DFT results

compound & symmetry & case & method & remark & result & experimental value \\
\hline
Fe3Sn & Pm-3m & in the unit cell of Fe3Ga & DFT (PBEsol) & doubtful & elastic constant C12 263.8 GPa & - \\
HfTa2NbC4 & R3m & - & DFT (LDA) & - & energy of formation -0.82 eV/atom & - \\
Pd3Si2 & P-6m2 & - & AM05 & - & density of states within about 0.2 eV of the Fermi level 0.445 states/eV per atom & - \\
Ba2Sr2Sn3Si5 & Cm & - & MACE-MPA-0 (machine-learned potential) & without LO-TO splitting & top optical phonon 303 cm-1 & - \\
CdHgZn2S4 & P3m1 & 6 GPa & Stillinger-Weber (force field) & - & volume 20.8 Å³/atom & - \\
rock-salt HfN & Fm-3m & - & DFT (LDA) & - & elastic constant C44 131.3 GPa; Poisson's ratio (Hill average) 0.255; longitudinal speed of sound in a polycrystal 6.194 km/s; transverse speed of sound in a polycrystal 3.550 km/s; elastic Debye temperature 525.9 K & C44 150 GPa (295 K, neutron scattering), Poisson's ratio 0.25 (cubic), Debye temperature 421 K (calorimetric) \\
Ba2ScTaO6 & P4/mmm & - & TPSS & - & energy of formation -3.22 eV/atom & - \\
monoclinic InGaO3 & C2/m & +1.5% biaxial strain in the (010) plane & DFT (PBEsol) & - & calculated smallest direct gap 1.558 eV & unstrained InGaO3 (β-Ga2O3 type, C2/m): band gap 3.3 eV (approximate) \\
Ge2SSe & - & 2D sheet, in-plane εxx = εyy = -2% & DFT (PBEsol) & - & hole mass (harmonic mean over directions) 0.115 m_e; energy relative to the unstrained cell 7.807 meV/atom; mean in-plane stress, positive in tension -1.621 N/m & - \\
BaSrRu2O6 & Fm-3m & -1.5% biaxial strain in the (111) plane, other dimensions held & DFT (LDA) & - & net moment 0.19 μB/atom & - \\
Sn5Zn2O7 & C2/m & - & DFT (PBEsol) & - & volume 16.1 Å³/atom & - \\
cubic Rb3Bi & - & +1.6% uniaxial deformation along [110] & DFT (PBEsol) & - & energy relative to the unstrained cell 0.408 meV/atom; uniaxial stress, positive in tension 0.197 GPa & - \\
MoReS4 & P-6m2 & at 8 GPa & PBE+D3(BJ) & - & density of states within about 0.2 eV of the Fermi level 0.453 states/eV per atom & - \\
K3AuH4O4 & Imm2 & - & SevenNet-l3i5 (machine-learned potential) & - & volume 14.1 Å³/atom & - \\
ScGaO3 & Pm-3m & - & optB88-vdW & - & calculated smallest direct gap 2.039 eV & - \\
BaTiO3 & Amm2 & - & hybrid DFT (HSE06) & - & calculated band gap 3.84 eV & BaTiO3 (tetragonal, P4mm): band gap 3.3 eV \\
Cu7In3 & C2 & - & rSCAN & - & density of states within about 0.2 eV of the Fermi level 0.252 states/eV per atom & - \\
CaSn3O4 & - & 2D sheet & DFT (PBEsol) & - & calculated band gap 1.88 eV & - \\
HgZnS2 & Cm & +1.5% biaxial strain in the (010) plane & DFT (r2SCAN) & - & energy relative to the unstrained cell 3.240 meV/atom; mean in-plane stress, positive in tension 1.601 GPa & - \\
B2 MgAu & Pm-3m & - & PBE+SOC & - & density of states within about 0.2 eV of the Fermi level 0.270 states/eV per atom; mean Fermi velocity 12.72 10⁵ m/s & - \\
beta-lead(II) fluoride & - & 2.5 GPa & DFT (PBEsol) & - & volume 16.6 Å³/atom & PbF2 (Fm-3m) at ambient pressure: volume 17.46 Å³/atom (diffraction) \\
Hf4TiB5 & Immm & - & DFT (r2SCAN) & - & density 9.976 g/cm³; mean distance to the nearest neighbour 2.362 Å; lattice constant a 3.386 Å; lattice constant b 4.776 Å; lattice constant c 16.80 Å; mean distance from the B site to its 6 nearest neighbours 2.386 Å & - \\
Sn2GeSiO8 & P2/m & under biaxial strain of +2.25% in the (001) plane & DFT (PBE) & - & hole mass (harmonic mean over directions) 2.027 m_e; energy relative to the unstrained cell 10.48 meV/atom; mean in-plane stress, positive in tension 6.947 GPa & - \\
Ga2SbAs & P3m1 & P3m1 ordering, 12% unlike pairs & DFT (r2SCAN) & doubtful: it includes the strain energy of another functional's geometry & energy of formation -0.30 eV/atom & - \\